Crystal, Space group, Case, Functional, Remark, Result, experiment
ordered Ga0.5Al0.125In0.375Sb, P3m1, -, DFT (PBE), -, formation energy -0.11 eV/atom, -
B2 WTa, -, "(110) facet, 6.9-Å-thick slab", DFT (PBE), -, surface energy σ 2.95 J m⁻², -
In3As2Sb, P3m1, "(11-20) facet, 4.4-Å-thick slab", DFT (PBEsol), -, surface energy σ 0.40 J m⁻², -
AuNa3, Fm-3m, -, PET-OMat-S (machine-learned potential), -, V/N 25.1 Å3/atom, -
orthorhombic tridymite (SiO2), C222_1, -, non-SCC DFTB (tight binding), -, V/N 13.9 Å3/atom, volume = 15.08 Å³/atom (diffraction)
Janus SnSSe, -, -, HSEsol, -, calculated energy band gap 1.39 eV, "SnSSe (alloy, P-3m1): band gap = 1.59 eV (nanostructure, diffuse reflectance)"
TiO2, P3_221, "(10-11) facet, 7.8-Å-thick slab", DFT (PBE), -, CBM depth below vacuum 4.41 eV, "TiO2 (rutile, P42/mnm): electron affinity = 4 eV (single crystal, vacuum-reduced n-type, derived using Au work function 4.9 eV, Au Schottky barrier height)"
3R-MoSe2, R3m, "sheet, 4 layers", optB86b-vdW, doubtful, IP 4.94 eV, -
hcp Ag, P63/mmc, "(11-20) surface, 7.2 Å film", DFT (PBE), -, work function Φ 4.27 eV, "Ag (phase not stated): work function = 4.43 eV (approximate, surface-state dependent, photoelectric effect)"
TiMoS4, Cm, -, r2SCAN+rVV10, doubtful: it includes the strain energy of another functional's geometry, formation energy -1.14 eV/atom, -
CuHf, Pm-3m, "(110) facet, 11.3-Å-thick slab", DFT (PBEsol), -, density of states within about 0.2 eV of the Fermi energy 1.325 states/eV per atom, -
ThSiS, I4/mmm, "O_S, 1 out of 10", r2SCAN meta-GGA, doubtful, density of states within about 0.4 eV of the Fermi energy 0.175 states/eV per atom, -